Computed values

| Compound | Space group | Case | Method | Remark | Average volume per atom [Å^3/atom] | experimental value |
|---|---|---|---|---|---|---|
| Hf2S3Se | C2/m, #12 | - | r²SCAN+D3(BJ)-ATM | - | 23.9 | - |
| AuCu4Lu | F-43m, #216 | - | r²SCAN | - | 14.3 | - |
| HgP2 | P63/mmc | at 4 GPa | LDA | doubtful: it relaxed to a cell whose proportions differ from the given one's by over 8% | 17.9 | - |
| In3Fe2Mn | P4/mmm, #123 | - | MACE-MPA-0 (machine-learned potential) | - | 16.9 | - |
| Y2Sc3N5 | Immm, #71 | - | PBEsol | - | 12.4 | - |
| MoWCdSrO8 | I-4, #82 | - | PET-OMat-S (machine-learned potential) | - | 14.1 | - |
| MoWTi2C4 | P2/m, #10 | - | r²SCAN | - | 10.2 | - |
| AuPd | I41/amd | - | HSE06 | - | 16.2 | - |
| ZrGe2O6 | P-31m, #162 | - | SevenNet-l3i5 (machine-learned potential) | - | 10.9 | - |
| Rb2CdF6 | Fm-3m | - | HSE06 | - | 18.8 | - |
| PtTe | Cmcm, #63 | - | BEEF-vdW | - | 23.3 | PtTe (P63/mmc): volume = 19.93 Å³/atom (diffraction) |
| Sc3PS2 | C2/m, #12 | - | PET-MAD-S 1.6 (machine-learned potential) | - | 18.1 | - |